Computed values

MnP-type PtGe (Pnma), +0.75% biaxial strain in the (100) plane by DFT (r2SCAN) → volume 17 Å3/atom [experiment: unstrained PtGe (Pnma): volume 16.14 Å³/atom (diffraction)]
Y<sub>6</sub>Hg<sub>2</sub>AlIn<sub>3</sub> (I4mm, tetragonal) by PET-MAD-S 1.6 (machine-learned potential) (remark: without LO-TO splitting) → highest optical phonon frequency at Γ 225 cm^-1
PbSn<sub>4</sub>SeTe<sub>4</sub> (I4mm, tetragonal) by r²SCAN+rVV10 (remark: doubtful: the gap is so narrow that the bands may be crossed or inverted) → calculated smallest direct gap 0.198 eV
ScAlF<sub>6</sub> (Fm-3m, cubic), at the lattice parameters of YAlF<sub>6</sub> by DFT (PBEsol) (remark: without LO-TO splitting) → highest optical phonon frequency at Γ 549 cm^-1
CaNiSn2Ge (I4mm) by DFT (r2SCAN) → ab-plane electron-phonon resistivity at room temperature 24.90 μΩ cm, phonon resistivity ρ<sub>ph</sub> parallel to c at room temperature 26.46 μΩ cm, electron-phonon mass enhancement parameter λ 0.340, electronic mean free path at room temperature 9.332 nm
AgCu<sub>8</sub> (I4/mmm, tetragonal) by hybrid DFT (HSE06) → formation enthalpy 0.0 eV/atom
ScZrRuPt (F-43m, cubic) by MS-B86bl → volume 18 Å3/atom
MgMnPt<sub>2</sub> (Pmmm, orthorhombic), [110] axis strained uniaxially by +1.5% by OFR2 → DOS within ~0.4 eV of E<sub>F</sub> 0.328 states/eV per atom, max. atomic spin moment m<sub>s</sub> 3.977 μ_B
Ag<sub>2</sub>H<sub>6</sub>N<sub>2</sub>IBr (Pm, monoclinic) by DFT (PBEsol) → total (electronic + ionic) dielectric constant 7
YCuS<sub>2</sub> (R-3m, rhombohedral) by PBEsol+U → lowest Γ-point phonon frequency excluding acoustic modes (imaginary reported as negative) 65.93 cm^-1, mean clamped-ion dielectric constant 5.486, zero-frequency electronic refractive index (directional average) 2.342, optical birefringence (extraordinary minus ordinary) 0.122
HfTaO<sub>4</sub> (I4<sub>1</sub>md, tetragonal) by DFT (r2SCAN) → density 9.625 g cm⁻³, average nearest-neighbour interatomic distance 2.037 angstrom, lattice constant a 6.835 angstrom, cell parameter along the c axis 6.255 angstrom, average Ta-site bond length (6 nearest neighbors) 2.034 angstrom
NaLiAu<sub>2</sub>F<sub>8</sub> (C2/m, monoclinic) by DFT (PBEsol) → volume 14 Å3/atom